Calculated properties

crystal; symmetry; case; functional; remark; result; lab value
cubic InAs; F-43m; -; r²SCAN+D4; doubtful: the gap is so narrow that the bands may be crossed or inverted; computed direct gap Eg,dir 0.138 eV; band gap 0.36 eV (cubic, 300 K)
GeSnSSe; R3m; -; PBE; -; computed direct gap Eg,dir 0.177 eV; -
ScInN2; R-3m; (0001) plane strained biaxially by +1.6%, remaining dimensions unchanged; PBEsol; -; static dielectric constant κ 53.1; -
VWO5; I4mm; external pressure of 12 GPa; MACE-MPA-0 (machine-learned potential); -; volume per atom 15.7 Å^3/atom; -
Mn3SnC; Pm-3m; (001) plane strained biaxially by +2%, remaining dimensions unchanged; LAK; -; magnetization M 1.82 μB/atom; unstrained Mn3SnC (cubic antiperovskite, Pm-3m): saturation moment per atom 0.234 μB (powder, 5 K, SQUID magnetization)
monoclinic GaAlO3; -; +5.4% [001]/[010] shear strain; PBEsol; doubtful; orientationally averaged effective hole mass (harmonic average) 4.149 m_e; -
HfGeSi2O8; I-4m2; -1.6% biaxial strain in the (001) plane; MACE-MPA-0+D3(BJ) (machine-learned potential); -; "E_strain 6.998 meV per atom; average in-plane normal stress (+ tensile, − compressive) -7.169 GPa"; -
Li8VO6; R-3; +0.75% biaxial strain in the (0001) plane; PW91; doubtful: the average over energy may be far from the value at the Fermi level itself, and can even change the other way; DOS within ~0.4 eV of EF 0.241 states/eV per atom; -
CsCl-type ScCu; -; -; PBE; -; "DOS within ~0.2 eV of EF 0.705 states/eV per atom; average vF 4.765 10⁵ m/s; Hill shear modulus 40.06 GPa; VRH-averaged elastic modulus E 104.4 GPa; c11 128.7 GPa; c12 67.83 GPa"; -
LuAgS2; I41/amd; biaxial ε∥ = +0.8%, (100) plane; PET-OMat-S (machine-learned potential); without LO-TO splitting; highest Γ-point phonon frequency 300 cm⁻¹; -
MgCdZn8O10; P3m1; -; PBEsol; -; "unit cell dimension a 3.266 Å; unit-cell parameter c 26.52 Å; density ρ 5.557 g/cm^3; ⟨dNN⟩ 1.982 Å; shortest O–neighbor distance in the first coordination shell 1.950 Å; d_max from O to its first coordination shell 2.213 Å"; -
TiWSi4; Cmmm; -; PBE; -; volume per atom 14.0 Å^3/atom; -